Computed values

trigonal Sc<sub>3</sub>As<sub>2</sub>S (P-3m1, no. 164)
functional: PBEsol
energy of formation: -1.64 eV/atom

Sb2S2Se (C2/m)
functional: HSE06+D3(BJ)
theoretical widest gap near the Fermi level: 1.426 eV
theoretical gap between filled and empty levels: 1.426 eV
experiment: Sb2S2Se (alloy, Pnma): band gap 1.42 eV (film, optical transmission)